RbMn4S8 [R-3m] / DFT-r2SCAN (remark: the magnetic order is undecided) / largest atomic magnetic moment: 3.47 μ_B / magnetic polarization J: 0.18 T / absolute value of the spin polarization at EF: 44 % / ferromagnetic stabilization energy relative to the lowest competing magnetic order: -14 meV per magnetic atom
rhombohedral Sc2GeS [R-3m] / DFT-r2SCAN / ρ_calc: 4.15 g/cm3 / energy relative to the most stable decomposition products: 24 meV/atom / atomisation energy per atom: 5.24 eV atom⁻¹ / total DOS at the Fermi energy: 0.20 per eV per atom
monoclinic Cd3Ga2Te6 [C2] / r2SCAN+rVV10 / ρ_calc: 5.71 g/cm3 / energy relative to the most stable decomposition products: 18 meV/atom / atomisation energy per atom: 2.73 eV atom⁻¹
tetragonal MgIn2SiN4 [I-42m] / DFT-r2SCAN / ρ_calc: 5.43 g/cm3 / energy relative to the most stable decomposition products: 61 meV/atom / atomisation energy per atom: 4.46 eV atom⁻¹
double perovskite Sr2MgUO6 / r2SCAN+rVV10 / elongation of the Wulff shape: 1.02 / equilibrium morphology flatness: 1.01 / fraction of the Wulff shape covered by the predominant {hkl} family: 16 % / Wulff-shape surface energy Σγ_hkl A_hkl/ΣA_hkl: 1.31 J/m2 / formation energy at a particle size of 5 nm: -3.215 eV atom⁻¹ / sphericity Ψ of the equilibrium particle shape: 0.959
rhombohedral Zr2Te3 [R-3], (2-1-13) facet / DFT-r2SCAN (remark: on the Zr2Te3 side of (2−1−13), N next to Zr, H to Te and Zr) / r2SCAN E_act for NH3_ads dissociation: 1.58 eV / kinetic barrier to dissociative adsorption of NH3 gas with the r2SCAN meta-GGA: 0.29 eV / r2SCAN TS energy for NH3 dissociation relative to the gas-phase molecule and clean surface: 0.293 eV
triclinic NaCa3VN4 [P-1] / DFT-r2SCAN / shear modulus G: 41 GPa / E: 106 GPa
β-SiC, Na_i center / the study of a defect (r2SCAN, against HSE06's band edges) / E_form (mid-gap Fermi level, growth conditions favoring the defect): 6.31 eV / interstitial formation energy at mid-gap (elemental reference): 6.31 eV
hexagonal Ta5Si3N [P63/mcm], (11-22) facet / DFT-r2SCAN / H2O adsorption energy ΔE_ads in the molecular state from r2SCAN: -0.99 eV
Cu4ZrTe4 [P-43m], (100) surface / r2SCAN+rVV10 (remark: may be polar) / surface energy σ: 1.09 J/m2
tetragonal Mg5Te4S [I-4m2], (100) facet / the study of adsorption in HSE06 (starting from r2SCAN+rVV10's structures) / HSE06 adsorption energy of CO: -0.40 eV
LaYO2(O2) [Cm] / DFT-r2SCAN / high-frequency dielectric constant ε∞: 4.04 / lowest zone-center optical phonon frequency: 118 cm⁻¹ / top of the phonon spectrum at Γ with the LO–TO correction applied: 842 cm⁻¹ / mean wavenumber of the polar vibrational modes: 251 cm⁻¹
orthorhombic Ba2Pt10H [Cmm2] / DFT-r2SCAN / shear modulus G: 64 GPa / E: 168 GPa
rhombohedral Sr4HfO6 [R-3c], S_i center / the study of a defect (r2SCAN, against HSE06's band edges) / E_form (mid-gap Fermi level, growth conditions favoring the defect): 3.16 eV / interstitial formation energy at mid-gap (elemental reference): 1.78 eV
trigonal SrZnO2 [P3121] / DFT-HSE06 / V/N: 15.2 A^3/atom; vs expt.: SrZnO2 (Pnma): volume = 13.90 Å³/atom (diffraction)
orthorhombic Hg2CdTeS2 [Cmc21] / r2SCAN+rVV10 / ΔHf: -0.33 eV atom⁻¹
orthorhombic Nd3GaC3 [Pmma], (100) facet / r2SCAN+D4 / surface energy σ: 1.49 J/m2
rhombohedral Sb2Se2S [R-3m] / DFT-HSE06 / computed min. direct gap: 0.13 eV / computed energy gap including spin-orbit interaction: 0.00 eV; vs expt.: Sb2Se2S (alloy, Pnma): band gap = 1.25 eV (nanostructure, optical absorption)
Nd2Ir2O7 pyrochlore, (111) facet / DFT-r2SCAN (remark: on the first side of (111), C next to Ir, H to Ir and O) / r2SCAN E_act for CH4_ads dissociation: 0.80 eV / kinetic barrier to dissociative adsorption of CH4 gas with the r2SCAN meta-GGA: 0.539 eV / r2SCAN TS energy for CH4 dissociation relative to the gas-phase molecule and clean surface: 0.54 eV
triclinic Y6Bi17VO36 [P1], (11-1) facet / DFT-r2SCAN (remark: perhaps lowered by a distortion) / surface energy σ: 0.50 J/m2
MgGeAs2 [I-42d] / DD-RSH-CAM / computed fundamental gap at the DD-RSH-CAM level: 1.69 eV
tetragonal CuAlGeSe4 [I-4] / DFT-HSE06 / V/N: 23.6 A^3/atom
cubic BaSrInNbO6 [F-43m] / r2SCAN+rVV10 / ρ_calc: 6.33 g/cm3 / energy relative to the most stable decomposition products: 24 meV/atom / atomisation energy per atom: 6.02 eV atom⁻¹
trigonal Mg2CdTeSe2 [P3m1] / r2SCAN+rVV10 / ρ_calc: 4.28 g/cm3 / energy relative to the most stable decomposition products: 65 meV/atom / atomisation energy per atom: 3.23 eV atom⁻¹